Simulation summary

| Crystal | Space group | Case | measured | Theory | Remark | Result |
|---|---|---|---|---|---|---|
| zinc-blende aluminum nitride | - | under uniaxial strain of +0.75% in the [111] direction | - | DFT-r2SCAN | - | E(ε) − E(0) 0.760 meV atom⁻¹; axial stress under uniaxial loading (tensile positive) 3.385 GPa |
| CsRbO2Cl | Cm | - | - | SevenNet-0 (machine-learned potential) | - | Hill-averaged shear modulus G_H 8.10 GPa; modulus of elasticity (Hill average) 20.57 GPa; Hill-averaged Poisson ratio 0.269; isotropic aggregate V_P 2.901 km s⁻¹; isotropic aggregate V_S 1.630 km s⁻¹; Debye temperature derived from elastic moduli 171.7 K |
| tetragonal Na2AlGaS4 | I-4, no. 82 | - | - | DFT-PBEsol | - | electron effective mass m* 0.28 mₑ |
| orthorhombic SrO3 | Aea2, no. 41 | +4.5% [100]/[010] shear strain | - | DFT-HSE06 | - | calculated E_gap 4.41 eV |
| trigonal MgCd2Sb2 | P-3m1, no. 164 | - | - | DFT-HSE06 | - | electronic density of states near the Fermi level (within about 0.2 eV) 0.115 states/eV per atom |
| monoclinic KAlS2 | C2, no. 5 | - | - | DFT-PBEsol | - | total (electronic + ionic) dielectric constant 8.2 |
| trigonal Rb2PtC2 | P-3m1, no. 164 | - | - | rSCAN | - | formation energy -0.17 eV per atom |
| rhombohedral NaFeO3 | R-3c, no. 167 | - | - | DFT-PBEsol | not the ground state | atomic volume 9.4 Å³/atom |
| Ta2NbVN4 | P4mm | - | - | r2SCAN+rVV10 | not the ground state; doubtful | electronic density of states near the Fermi level (within about 0.2 eV) 0.539 states/eV per atom |
| RbIrSe2 | R-3m | - | - | DFT (LDA) | - | formation energy -0.66 eV per atom |
| orthorhombic Ba2HfZrAu4Ga4 | Imm2, no. 44 | - | - | BEEF-vdW | - | formation energy -0.57 eV per atom |
| anatase TiO2 | I41/amd | +2% biaxial strain in the (100) plane, other dimensions held | - | DFT-PBEsol | - | E(ε) − E(0) 10.60 meV atom⁻¹; half-trace of the in-plane stress tensor (compression negative) 7.564 GPa |
| tetragonal CoNiTe2O2 | P4mm, no. 99 | - | - | LDA+U | doubtful: it includes the strain energy of another functional's geometry | enthalpy of mixing ΔH_mix from the P4/nmm end members NiTeO and CoTeO -5.631 meV atom⁻¹ |
| tetragonal Zn2InPN4 | I-4, no. 82 | - | - | DFT-PBEsol | - | bulk modulus B 177 GPa |
| orthorhombic In3AlAs4 | Pmm2, no. 25 | - | - | DFT-r2SCAN | - | calculated direct gap E_g,dir 0.604 eV |
| hexagonal Sr3ZnMg3Si2 | P-62m, no. 189 | - | - | revTPSS | - | formation energy -0.30 eV per atom |
| Ta4W3 | P6/mmm | - | - | DFT-HSE06 | doubtful: it includes the strain energy of another functional's geometry | formation energy -0.03 eV per atom |
| trigonal Pb4Cd2Se5Te | P-3m1, no. 164 | (0001) in-plane biaxial strain of +1.5%, no out-of-plane cell relaxation | - | DFT-r2SCAN | - | lowest optical-branch frequency at the BZ center (negative for an imaginary mode) 11.01 cm^-1 |
| tetragonal tricopper silicide | I4/mmm, no. 139 | - | - | vdW-DF-cx | - | atomic volume 11.7 Å³/atom |
| Y2GeO5 | Cmc21 | on the lattice of Bi2GeO5 | - | DFT-r2SCAN | - | total (electronic + ionic) dielectric constant 16.4 |
| rhombohedral Ba2CuZn | R3m, no. 160 | pressure: 3 GPa | - | DFT-r2SCAN | - | electronic density of states near the Fermi level (within about 0.2 eV) 0.845 states/eV per atom; average electron speed at the Fermi level 3.851 10⁵ m/s |
| zinc-blende ZnS | F-43m, no. 216 | +2% uniaxial deformation along [001], cell otherwise fixed | unstrained ZnS (F-43m): highest zone-centre phonon = 277 cm⁻¹ (Raman scattering at room temperature) | DFT-r2SCAN | without LO-TO splitting | highest phonon wavenumber at q = 0 (without LO–TO splitting) 265 cm^-1 |
| monoclinic Ca6Se3O2 | C2/m, no. 12 | - | - | DFT (LDA) | without LO-TO splitting | highest phonon wavenumber at q = 0 (without LO–TO splitting) 313 cm^-1 |
| monoclinic MgPb4Se5 | C2/m, no. 12 | - | - | SevenNet-l3i5 (machine-learned potential) | without LO-TO splitting | highest phonon wavenumber at q = 0 (without LO–TO splitting) 180 cm^-1 |
| rhombohedral CoIrGe2Si2 | R-3m, no. 166 | - | - | PET-OMat-S (machine-learned potential) | without LO-TO splitting | highest phonon wavenumber at q = 0 (without LO–TO splitting) 304 cm^-1 |
| magnesium oxide | - | - | bulk modulus = 160 GPa (periclase, isothermal) | DFT-PBEsol | - | bulk modulus B 161 GPa |
| tetragonal Ru3Co2Al5 | P4/mmm, no. 123 | - | - | DFT-HSE06 | - | atomic volume 12.4 Å³/atom |
| trigonal SnPb3CGe3 | P3m1, no. 156 | - | - | DFT-PBEsol | - | lowest optical-branch frequency at the BZ center (negative for an imaginary mode) 20.61 cm^-1 |
| monoclinic FeCoSn2Si2 | C2, no. 5 | - | - | r2SCAN-L | - | electronic density of states near the Fermi level (within about 0.4 eV) 0.693 states/eV per atom |
| tetragonal CaSc2Se4 | I422, no. 97 | - | - | PET-OMAD-S (machine-learned potential) | without LO-TO splitting | highest phonon wavenumber at q = 0 (without LO–TO splitting) 312 cm^-1 |
| tetragonal magnesium telluride | P42/mnm, no. 136 | pressure: 4 GPa | - | PET-OMat-S (machine-learned potential) | - | average lattice thermal conductivity at room temperature 8.392 W m-1 K-1; lattice thermal conductivity perpendicular to the c axis at room temperature 8.397 W m-1 K-1; c-axis phonon thermal conductivity κ_ph at room temperature 8.381 W m-1 K-1; isotopically pure lattice thermal conductivity κ_pure at room temperature, averaged over x, y and z 8.639 W m-1 K-1 |
| rhombohedral SnPb3Se3Te | R3m, no. 160 | - | - | DFT-HSE06 | - | theoretical density 6.810 g/cm³; average distance from each atom to its closest neighbor 2.843 Å; cell length a 10.49 Å; c 8.486 Å; mean Sn-site bond distance (CN = 3) 2.902 Å |